First-principles data

| Crystal | Space group | System | Functional | Remark | Average volume per atom [Å³ per atom] | experimental value |
|---|---|---|---|---|---|---|
| Sn3Si4C5Ge2 | Cm | at 3 GPa | PET-OMat-S (machine-learned potential) | - | 15.2 | - |
| rhombohedral Sn4GeSTe4 | R3m | biaxially strained by +3% in the (11-20) plane | DFT-PBE | - | 31.9 | - |
| rhombohedral LiAgCl2 | R-3m | -2% axial strain in the [0001] direction | DFT-PBEsol | - | 18.4 | - |
| tetragonal PbTiO2Te | P4/mmm | - | DFT (r2SCAN) | - | 18.6 | - |
| Zn2BiBr | R-3m | at 2 GPa | DFT-PBE | - | 24.4 | - |
| MgLa2O4 | I4/mmm | +0.8% biaxial strain in the (001) plane | DFT (r2SCAN) | - | 13.7 | - |
| Au4NF | P-43m | at 5 GPa | DFT-PBEsol | doubtful | 17.7 | - |
| rock-salt SnSe | Fm-3m | - | DFT (r2SCAN) | - | 27.2 | volume = 27.27 Å³/atom (diffraction) |
| baddeleyite-type NbNO | - | - | DFT-PBEsol | - | 10.5 | volume = 10.65 Å³/atom (diffraction) |
| cubic RbPdIn | F-43m | P = 1.5 GPa | DFT-PBE | - | 30.2 | - |
| gold | - | +1.6% axial strain in the [001] direction | EAM (force field) | - | 16.9 | unstrained Au (Fm-3m): volume = 16.88 Å³/atom (293 K, diffraction) |
| orthorhombic PtNiAl2 | Pmn21 | biaxially strained by +1% in the (100) plane | MACE-MPA-0 (machine-learned potential) | - | 14.2 | - |
| tetragonal MgSnSTe | P4/mmm | P = 1.5 GPa | DFT (LDA) | - | 23.8 | - |
| hexagonal NiCu2Sn | P-6m2 | - | DFT (r2SCAN) | - | 15.7 | NiCu2Sn (Fm-3m): volume = 13.26 Å³/atom (diffraction) |
| 2H-aluminum monophosphide | - | +1% axial strain in the [11-20] direction | DFT (LDA) | - | 20.1 | - |
| MgY2Te4 | P-6m2 | - | DFT (r2SCAN) | - | 40.4 | - |
| monoclinic Ag2Ni3Sn2 | C2/m | - | PET-OMat-S (machine-learned potential) | - | 17.5 | - |
| orthorhombic Mg3B2Se6 | Pnnm | - | MACE-MPA-0 (machine-learned potential) | - | 22.0 | - |
| fcc indium metal | - | - | DFT (r2SCAN) | - | 26.2 | In (I4/mmm): volume = 26.02 Å³/atom (diffraction) |
| Cd2AsCl | P3m1 | -2% uniaxial strain along [0001] | DFT-PBEsol | - | 28.4 | - |
| cubic TiMoSi | F-43m | - | WC | - | 17.3 | - |
| hexagonal Nb3CN2 | P-6m2 | - | DFT-PBE | - | 11.1 | - |
| tetragonal PbCaTi2O6 | P4/mmm | - | PET-OMat-S (machine-learned potential) | - | 12.1 | - |
| Cs3Cl2I | P-6m2 | - | DFT-PBE | - | 49.1 | - |